Simulation summary

According to r2SCAN, the (11-20) surface of Y2NiZnO6 [R-3] (5.4 Å film) has a surface energy per unit area of 1.26 J/m2.

At the r2SCAN level, tetragonal ScTaAu₈ [No. 83] shows a bulk modulus of 162 GPa.

At the r2SCAN level, a neutral Sc vacancy (site 2 of 2) in Sc3TiN4 [Cmmm] (32-atom cell) shows a mean radial shift ⟨Δr⟩ of the defect's first neighbours (negative if inward) of 0.091 Å and a maximum host-atom displacement of 0.165 Å.

At the LDA level, a substitutional Cd impurity at the Sb site in alpha-Cs₃Sb₂Cl₉ [No. 164] (doped with 16.7% cadmium) shows a theoretical width of the largest electronic gap close to EF of 2.432 eV and a theoretical HOMO-LUMO gap of 0.000 eV. Measurements on undoped Cs3Sb2Cl9 (P-3m1) find an optical gap of 2.86 eV (295 K, UV-vis absorption).

At the HSE06 level, the (112̄0) surface of hexagonal Pt₂SnBi [No. 187] (film 4.2 angstroms in thickness) shows a theoretical band gap of 0.00 eV.

At the r2SCAN+SOC level, the (0001) surface of rhombohedral SnSb₃ [No. 166] (film 11.0 angstroms in thickness) (remark: doubtful) shows a N(E) within ~0.2 eV of EF of 0.335 states/eV per atom.

According to PBEsol, monoclinic Co₄Ni₅Cu [No. 8] has a cell length a of 15.10 Å, a unit-cell parameter b of 2.452 Å, a c-axis length of 5.863 Å, a density ρ of 9.386 g/cm3, an average nearest-neighbor distance of 2.422 Å and a conventional unit-cell parameter β of 104.9 deg.

According to mBEEF, a substitutional Ca impurity at the Sr site (site 2 of 2) in rhombohedral BaSr₂Cu [No. 160] (on 1 of 14 sublattice sites) (remark: doubtful: it includes the strain energy of another functional's geometry) has a substitution energy E_sub of 0.06 eV.

At the PBEsol level, monoclinic Pd₂Rh₂Ni [No. 8] shows a theoretical band gap of 0.00 eV.

According to r2SCAN, the (110) surface of tetragonal SrRhAuGa₂ [No. 129] (film 6.5 angstroms in thickness) has an average nearest-neighbor distance of 2.631 Å, a slab thickness d between the centres of the outermost atoms of 4.556 Å and a shortest nearest-neighbor distance of 2.383 Å.

According to HSE06, the neutral Au vacancy (next to 3 Au, 4 Rh and 7 Zn) in trigonal Rh₂Au₃Zn₄ [No. 164] (36-atom cell, μi = μi(pure element)) (remark: doubtful: it includes the strain energy of another functional's geometry) has a formation energy of 0.65 eV.

At the r2SCAN level, a neutral Y-on-Sc antisite (site 1 of 2) in YSc4Al2N7 [C2/m] (42-atom cell) shows a theoretical width of the largest electronic gap close to EF of 0.833 eV and a theoretical HOMO-LUMO gap of 0.833 eV.

According to r2SCAN, tetragonal HfMnCu₄Ga₂ [No. 123] has a N(E) within ~0.4 eV of EF of 0.283 states/eV per atom, a spin polarization ratio near the Fermi energy of 8.28 % and a maximum site-projected spin moment of 3.951 μB.

At the r2SCAN level, a substitutional Ni impurity at the Si site in orthorhombic ZnSiO₃ [No. 72] (on 1 of 8 sublattice sites) shows a theoretical width of the largest electronic gap close to EF of 1.750 eV and a theoretical HOMO-LUMO gap of 0.156 eV.

At the HSE06 level, the (001) surface of high-temperature BaSiO₃ (film 12.4 angstroms in thickness) shows a VBM depth below vacuum of 5.92 eV.

According to HSE12s, tetragonal Ta₅Ga₃ [No. 140] has a N(E) within ~0.4 eV of EF of 0.467 states/eV per atom.

According to HSEsol, the (100) surface of tetragonal LaRhNiSnAs [No. 129] (film 8.6 angstroms in thickness) has a N(E) within ~0.2 eV of EF of 0.521 states/eV per atom.

At the PBEsol level, a neutral Au-on-Sn antisite (4-fold site) in Pd6AuSn12 [R-3] (38-atom cell, from the pure elements) (remark: doubtful) shows a formation energy of 0.56 eV.

According to r2SCAN, tetragonal IrRh₂Zn [No. 139] has a cell length a of 3.816 Å, a c-axis length of 7.559 Å, a density ρ of 13.98 g/cm3, an average nearest-neighbor distance of 2.686 Å and a shortest nearest-neighbor distance of 2.686 Å.

According to r2SCAN, the neutral Cs vacancy in cubic CsB₃H₃ [No. 225] (28-atom supercell) has a net μ_spin per cell of 1 μB and a maximum site-projected spin moment of 0.090 μB.

At the PBEsol level, tetragonal SrGeN₂ [No. 122] shows a θD from the mean sound velocity of 442.2 K.

At the r2SCAN level, Y4Sb3 [I-43d] shows a cell length a of 9.203 Å. As measured, it has a = 9.05 Å (diffraction).

At the r2SCAN level, Ni2InBi3 [P42/mcm] shows a mean atomic volume of 23.0 Å³/atom.

According to HSE06, a neutral Ge vacancy (next to 6 Pt and 1 Ru) in RuPt4NiGe4 [Amm2] (30-atom cell, from the pure elements) (remark: doubtful: it includes the strain energy of another functional's geometry) has a formation energy of 2.90 eV.